* Ga2Cs2SeTe3 (#5): GGA-PBEsol heat of formation -0.7 eV per atom
* Sc2Te3 (#71): revPBE0 calculated E_g^dir 2.050 eV
* NbCuO3 (#12), +1.5% equibiaxial strain in (100): r²SCAN lowest Γ-point phonon frequency excluding acoustic modes (imaginary reported as negative) 38.36 1/cm
* NiS (#166): BEEF-vdW cell volume per atom 17 Å3/atom; vs experimental value: NiS (R3m): volume = 14.02 Å³/atom (diffraction)
* V2TaN3 (#155): GGA-PBEsol DOS within ~0.2 eV of E_F 0.117 states/eV per atom, shear modulus (VRH average) 254.0 GPa, Young's modulus (Voigt–Reuss–Hill average) 615.2 GPa, elastic constant C11 640.8 GPa, elastic constant C12 216.8 GPa, elastic constant C13 149.0 GPa
* Ga2Ag2STe3 (#5): PET-MAD-S 1.6 (machine-learned potential) (remark: without LO-TO splitting) maximum zone-center phonon frequency (no LO-TO splitting) 305 1/cm
* RbReCl6 (R-3): GGA-PBEsol (remark: without LO-TO splitting) maximum zone-center phonon frequency (no LO-TO splitting) 374 1/cm
* Ga2Pd2YBa (#164): HSE06 bulk elastic modulus 61 GPa